Calculated properties

Formula & Space group & Case & Method & Calculated band gap [eV] & experiment \\
\hline
W & Pm$\bar{3}$n & (110) plane strained biaxially by +1.2% & DFT (PBEsol) & 0.00 & unstrained W (β, Pm-3n): band gap = 0 eV (a metal, no gap) \\
Ag$_2$O$_6$PV & C2/m & 8 GPa & WC & 1.70 & - \\
ZnSnPAs & I212121 & - & HISS & 1.64 & - \\
LaPPd & P6$_3$/mmc & - & hybrid DFT (HSE06) & 0.00 & - \\
Al$_2$BP$_3$ & Imm2 & (001) plane strained biaxially by +2.25% & DD-r²SCANH & 1.61 & - \\
IBr & Cmcm & on the lattice of ICl & RS-DDH+SOC & 2.80 & - \\
CsBaCO3F & P-6m2 & - & r²SCAN+D3(BJ) & 4.67 & - \\
scheelite-type BaMoO4 & I41/a & +1.5% biaxial strain in the (001) plane & hybrid DFT (HSE06) & 5.55 & BaMoO4 (I41/a): optical gap = 4.43 eV (at an unstated temperature, by optical absorption, on a single crystal) \\
AgCl$_6$Cs$_2$Rh & P$\bar{3}$m1 & (10$\bar{1}$0) plane strained biaxially by +1% & hybrid DFT (HSE06) & 2.56 & - \\
AgBaS$_2$ScSe & Cmcm & - & rMS-RPBEl & 1.34 & - \\
Cs$_2$PbS$_4$Zn$_2$ & C2/m & - & M11 & 6.93 & - \\
Cd$_3$MgO$_4$ & P$\bar{4}$3m & - & HISS & 2.63 & - \\
NiAs-type MgTe & - & - & B1WC & 1.68 & MgTe (phase not stated): band gap = 3.49 eV \\
K$_3$O$_4$V & I$\bar{4}$2m & (001) plane strained biaxially by +1% & LC-ωPBE & 10.60 & - \\
CdInRh & Imma & - & HSE03 & 0.00 & - \\
half-Heusler HfPtGe & F-43m & - & DFT (LDA) & 1.19 & - \\
Al$_2$BiInP$_2$ & I$\bar{4}$m2 & at the lattice parameters of InAl$_2$P$_2$Sb & mTASK & 1.82 & - \\
GeSi2 & P-3m1 & at 2 GPa & B3PW91 & 1.56 & - \\
Cd$_2$Pb$_2$S$_3$Te & R3m & - & GW (G0W0 from r²SCAN) & 1.30 & - \\
Ti2MoVN4 & P3m1 & - & DFT (LDA) & 0.00 & - \\
AsBeLi & P6$_3$mc & - & DFT (r2SCAN) & 1.73 & - \\
As$_2$LaNi$_2$ & I4/mmm & +1.5% biaxial strain parallel to (001), zero out-of-plane strain & SCAN & 0.00 & - \\
PdPtSb$_2$Sr$_2$ & Pc & - & r²SCAN+D3(BJ)-ATM & 0.00 & - \\
CdP$_2$Si & Pna2$_1$ & at the lattice parameters of ZnSiP$_2$ & GLLB-SC & 2.82 & unstrained CdP2Si (chalcopyrite, I-42d): band gap = 2.2 eV (298 K) \\